According to PET-OMAD-S (machine-learned potential), IrGe [P213] has an average volume per atom of 14.3 Å³ per atom. Experiment gives IrGe (Pnma) a volume of 15.37 Å³/atom (diffraction).
According to Stillinger-Weber (force field), trigonal HgTe2Zn [#156] (-3% (11-20) biaxial strain) (remark: without LO-TO splitting) has a highest phonon wavenumber at q = 0 (without LO–TO splitting) of 277 1/cm.
At the LDA level, tetragonal ruthenium aluminide (RuAl) [#123] shows a formation energy from the elements of -0.65 eV atom⁻¹. In experiments on RuAl (Pm-3m), the formation enthalpy is -124 kJ/mol (give or take 0.017, by direct synthesis calorimetry).
At the BEEF-vdW level, diyttrium carbide electride (+1.6% (0001) biaxial strain) shows a mean density of states in a window of roughly ±0.2 eV centred on E_F of 0.944 states/eV per atom, a Fermi-surface average of v_F of 1.949 10⁵ m/s, a strain energy per atom of 6.507 meV per atom and an average in-plane stress (σ_xx + σ_yy)/2 (tensile > 0) of 2.793 GPa.
According to r2SCAN+rVV10, Ir2CoNi [I-4m2] (remark: doubtful: a missing or small moment may come from starting with too little spin, or none) has a mean density of states in a window of roughly ±0.2 eV centred on E_F of 1.118 states/eV per atom and a Fermi-surface average of v_F of 3.465 10⁵ m/s.
At the PET-MAD-S 1.6+D3(BJ) (machine-learned potential) level, hexagonal Br2HY [#194] (-1.2% (0001) biaxial strain) shows a softest optical mode frequency at q = 0 (negative if unstable) of 19.45 1/cm.
According to MACE-MPA-0 (machine-learned potential), monoclinic Al2CdGa2O8Zn [#12] has a B_0 of 178 GPa.
At the LDA level, monoclinic CaNaS2Tl [#12] shows a hole eff. mass (directional harmonic avg.) of 0.721 m0.
At the r²SCAN level, tetragonal Cl5FFr2GaNa [#107] shows a length of lattice vector a of 7.448 angstrom, a c-axis lattice parameter of 9.700 angstrom, a ρ of 4.536 g/cm^3, an average nearest-neighbor distance of 2.527 angstrom, a shortest Na–neighbor distance in the first coordination shell of 2.373 angstrom and a d_max from Na to its first coordination shell of 2.373 angstrom.
At the HSE level, Ge5C3 [P-4m2] shows a mean density of states in a window of roughly ±0.2 eV centred on E_F of 0.179 states/eV per atom.
At the rVV10 level, monoclinic At4La4Se3Te [#8] shows an average volume per atom of 40.4 Å³ per atom.
At the r2SCAN+D3(BJ)-ATM level, tetragonal Nb2Si2Ta [#127] shows a formation energy from the elements of -0.72 eV atom⁻¹.
According to r2SCAN+SOC, monoclinic CdF8Hg3 [#6] has an average volume per atom of 12.7 Å³ per atom.
At the GGA-PBEsol level, cubic F6MgTa [#225] shows a formation energy from the elements of -3.15 eV atom⁻¹.
According to HSE, YScTa [I4mm] has a mean density of states in a window of roughly ±0.2 eV centred on E_F of 0.748 states/eV per atom and a Fermi-surface average of v_F of 3.480 10⁵ m/s.
According to OFR2, trigonal Al5Ni [#164] has a mean density of states in a window of roughly ±0.2 eV centred on E_F of 0.387 states/eV per atom.
According to Stillinger-Weber (force field), trigonal Cd6S5Te [#156] (remark: without LO-TO splitting) has a highest phonon wavenumber at q = 0 (without LO–TO splitting) of 374 1/cm.
According to PET-MAD-S 1.6 (machine-learned potential), BaMg2InGa [I4mm] has a G_VRH of 21.39 GPa, a Young's modulus E in the Hill approximation of 53.41 GPa, a C11 of 60.09 GPa, a C12 of 18.11 GPa, a C13 of 28.59 GPa and a C33 of 47.88 GPa.
According to r²SCAN, orthorhombic Ba4SSe3 [#65] has a d_max from Ba to its first coordination shell of 3.332 angstrom.
According to LDA, tetragonal As2CaSi [#122] has a softest optical mode frequency at q = 0 (negative if unstable) of 60.84 1/cm.
According to r2SCAN-L, monoclinic Mg2Pb4S3Se3 [#12] has a calculated VBM–CBM gap of 0.92 eV.
At the HSE12+SOC level, Pd2AuZn [Cmmm] shows a mean density of states in a window of roughly ±0.4 eV centred on E_F of 0.184 states/eV per atom.
At the PET-OMAD-S+D3(BJ) (machine-learned potential) level, wurtzite GaN [P63mc] (+4.5% shear strain between [11-20] and [1-100]) shows an orientation-averaged phonon thermal conductivity at 300 K of 213.5 W/mK, a κ_L (⊥ c, 300 K) of 215.5 W/mK, a lattice thermal conductivity parallel to c (300 K) of 209.5 W/mK and an average κ_L at 300 K (isotopically pure) of 280.1 W/mK. Experiment gives GaN (P63mc) a thermal conductivity of 2 W/(cm K) (single crystal, 1e+18 carriers per cm³, in the basal plane, 298 K, n-type, laser flash) and a thermal conductivity of 2 W/(cm K) (single crystal, 1e+18 carriers per cm³, along c, 298 K, n-type, laser flash). Experiment gives unstrained GaN (hexagonal, P63mc) a thermal conductivity of 210 W/(m K).
At the vdW-DF level, rhombohedral Hg2MgS5Zn2 [#160] shows a hole eff. mass (directional harmonic avg.) of 0.332 m0.